Within PBEsol, a (010)-oriented film of ordered Sc0.5In0.5N (around 9 angstroms thick, outermost scandium swapped out for yttrium) is found to have an IP of 3.53 eV. Experimentally, TaC (phase not stated) has a mean surface energy of 1.29 J/m² (1373 K). The (11-20) surface of WC-type TaC (space group P-6m2) (9.2 Å film) was studied in MACE-MPA-0 (machine-learned potential), where its E_surf equals 2.31 J m-2. Within SevenNet-0+D3(BJ) (machine-learned potential), MgCdIn4O8 (space group F-43m) is found to have a heat of formation of -1.75 eV/atom. Within r²SCAN, a neutral Ni vacancy in a sheet of nickel gallium sulfide (NiGa2S4) (supercell of 28 atoms) is found to have a total spin moment per cell of 4 Bohr magnetons and a highest spin moment of any atom of 1.105 Bohr magnetons. In replacing Cd (12-fold site) in KCd13 (space group Fm-3c) (1 in every 26 substituted) was studied in r²SCAN (remark: doubtful: it includes the strain energy of another functional's geometry), where its substitution energy E_sub equals 0.28 eV. The (11-20) facet of AlBN2 (space group P3m1) (5.7 Å thick layer) was studied in HSE06, where its computed smallest direct gap equals 3.522 eV. Ge3C (space group P-4m2) was studied in PBEsol, where its DOS within ~0.4 eV of EF equals 0.139 states/eV per atom, its arithmetic mean of the Voigt and Reuss shear moduli equals 64.75 GPa, its Hill-averaged Young's modulus equals 160.2 GPa, its ΔE_mix vs. Fd-3m Ge and Fd-3m C equals 527.6 meV/atom, its ν_VRH equals 0.237 and its isotropic aggregate VP equals 5.756 km/s. Within PBE+D3(BJ), a sheet of InSb3Te6 (space group Cm) (1 layer) is found to have a cleavage energy Ecl of 0.47 J m-2. Within r2SCAN+D3(BJ), the (101) facet of theta-Al2Cu (9.4 Å thick layer) is found to have a work function Φ of 4.65 eV. MgFeF4 (space group Cmmm) was studied in HSEsol, where its net spin moment equals 0.67 μB/atom. YAl3N4 (space group Cmmm) was studied in MACE-MPA-0 (machine-learned potential), where its heat of formation equals -1.18 eV/atom. Within PET-OMat-S (machine-learned potential), Fe2Cu4PtNi (space group Amm2) is found to have a bulk elastic modulus of 158 GPa. Nb6AlGa (space group Pm-3) was studied in LDA, where its computed energy gap equals 0.00 eV. Within PBE+D3(BJ), a sheet of In2SeS (space group R3m) (2 layers) is found to have a hole effective mass (harmonic mean over directions) of 2.650 m_0. Co2AgCu4 (space group C2/m) was studied in EAM (force field), where its arithmetic mean of the Voigt and Reuss shear moduli equals 30.84 GPa, its Hill-averaged Young's modulus equals 85.26 GPa, its ν_VRH equals 0.382, its isotropic aggregate VP equals 4.239 km/s, its shear sound speed (polycrystalline) equals 1.851 km/s and its θD from elastic constants equals 267.1 K. Within PET-MAD-S 1.6 (machine-learned potential), the (110) facet of ordered Ta0.5Nb0.5Ru (space group P4/mmm) (4.3 Å thick layer) is found to have an E_surf of 2.58 J m-2. O replacing N in w-boron nitride (1 in every 18 substituted) was studied in r²SCAN, where its substitution energy E_sub equals 3.43 eV. A (100)-oriented film of Fe2Co5 (slab thickness ca. 8 Å, Miller indices {310} referred to the underlying cubic lattice) was studied in r²SCAN, where its net spin moment equals 2.18 μB/atom. Within PET-OMat-S+D3(BJ) (machine-learned potential), W replacing Mo in 2H-molybdenum disulphide (biaxial ε∥ = +1.5% on (0001), doping level 1/8) is found to have a substitution energy E_sub of 0.18 eV. Within PET-OMat-S (machine-learned potential), IrPtSi2 (space group P21/m) is found to have a heat of formation of -0.73 eV/atom. Within MACE-MPA-0 (machine-learned potential), a neutral H interstitial in Ti2SeS (space group Imm2) (32-atom cell, from the pure elements) is found to have a formation energy of -0.32 eV. A sheet of WMoS4 (space group Pm) (4 layers) was studied in PBE+D3(BJ) (remark: doubtful), where its IP equals 5.24 eV. The (010) facet of ordered In0.5Al0.5P0.25As0.75 (space group Cm) (6.1 Å thick layer) was studied in HSE06@PBE, where its conduction band minimum below the vacuum level equals 4.59 eV. A 2D sheet of B6C3Se2S was studied in LDA (remark: doubtful: it includes the strain energy of another functional's geometry), where its mixing energy relative to isostructural B2CSe and B2CS sheets equals -11.51 meV/atom. Within MACE-MPA-0 (machine-learned potential), a neutral Zn-on-Cd antisite (site 1 of 3) in ordered Cd0.375Zn0.625S0.5Se0.5 (space group P1) (32-atom host supercell, chemical potentials taken from the elemental phases) is found to have a formation energy of -0.25 eV. The (100) surface of ZrBrCl (space group P4/nmm) (4.6 Å film) was studied in PET-MAD-S 1.6 (machine-learned potential), where its E_surf equals -0.17 J m-2. A 2D sheet of CdPSe3 (space group R-3) (number of layers: 1) was studied in rev-vdW-DF2, where its conduction-band effective mass equals 0.17 m_0. Within HSE06, N replacing O (4-fold site) in ordered ZnSn0.5Ge0.5O3 (space group R3) (1 in every 24 substituted) is found to have a computed largest Eg near the Fermi energy of 2.628 eV, a computed HOMO-LUMO energy gap ΔEHL of 2.628 eV, a total spin moment per cell of 1 Bohr magnetons and a highest spin moment of any atom of 0.636 Bohr magnetons. Within HSE06, a 2D sheet of ordered ZrTe0.75S0.25Se (remark: doubtful: the step to a band edge, which was taken from another method's bands, may not hold here) is found to have a computed energy gap of 0.38 eV. A neutral interstitial O atom in TiMoTe4 (space group P-6m2) (supercell of 24 atoms) was studied in rev-vdW-DF2, where its maximum host-atom displacement equals 0.165 Å. Measurements on bulk Mn (P4132) find a band gap of 0 eV (a metal, no gap). Within LDA, the (001) facet of manganese metal (Mn) (space group P4132) (7.4 Å thick layer) (remark: doubtful) is found to have a computed energy gap of 0.00 eV. In experiments on bulk Ta2O5 (Amm2), the band gap is 4.0 eV (powder, diffuse reflectance). Within LDA, the (001) surface of Ta2O5 (space group C2/m) (13.8 Å film) is found to have a computed smallest direct gap of 2.230 eV.